Calculated properties

Sr8K2Te9 (R-3m) by vdW-DF-cx -> volume per atom 36.6 Å³/atom
TiPa2La2N5 (Immm) by r²SCAN -> volume per atom 15.6 Å³/atom
LiNbO2 (P63/mmc) by r²SCAN -> volume per atom 9.7 Å³/atom [experimental value: volume = 9.66 Å³/atom (diffraction)]
Cu7Au5 (C2/m) by r²SCAN-L -> volume per atom 14.4 Å³/atom
Na2NdPd2 (P4/mbm) by r²SCAN -> volume per atom 24.3 Å³/atom
SnPbGe2Te4 (R3m) by r²SCAN+rVV10 -> volume per atom 30.1 Å³/atom
Ti2ZrPb3O12 (P2/c) by r²SCAN+rVV10 -> volume per atom 12.0 Å³/atom
Sn3CoO7 (P-1) by r²SCAN -> volume per atom 11.9 Å³/atom
Mg7Ba6F26 (Immm) by r²SCAN+rVV10 -> volume per atom 13.4 Å³/atom
Bi15GdTe15Se16S (P1) by r²SCAN+rVV10 -> volume per atom 31.1 Å³/atom
MoB2S4 (P-6) by r²SCAN+rVV10 -> volume per atom 16.1 Å³/atom
AgRhMg2Sb2 (P-42m) by r²SCAN+rVV10 -> volume per atom 20.6 Å³/atom
Cd4SeS3 (I-42m) by r²SCAN -> volume per atom 26.2 Å³/atom
BeHgTe2 (I-42d) by r²SCAN+rVV10 -> volume per atom 27.7 Å³/atom
TaAu3Te4 (P-43m) by r²SCAN+rVV10 -> volume per atom 30.0 Å³/atom
GaScB (P-3m1) by r²SCAN -> volume per atom 14.7 Å³/atom
Ni12Ge12H (Amm2), spin polarization neglected by r²SCAN -> volume per atom 13.4 Å³/atom
cubic ZrO2 (Fm-3m) by r²SCAN -> volume per atom 11.0 Å³/atom [experimental value: volume = 10.99 Å³/atom (diffraction)]
KGa2Mo2O8(AsO4) (P-1), no spin by r²SCAN+rVV10 -> volume per atom 14.1 Å³/atom
In2Mo2TiC2 (P3m1) by r²SCAN -> volume per atom 14.8 Å³/atom
Ta3C (P6_3/mmc) by r²SCAN -> volume per atom 15.1 Å³/atom
Si5S2 (P-4m2) by r²SCAN+D4 -> volume per atom 21.0 Å³/atom
SnInAgSe2S2 (Imma) by r²SCAN -> volume per atom 24.3 Å³/atom
V3Y4SiO16 (P-4m2) by r²SCAN+U -> volume per atom 13.2 Å³/atom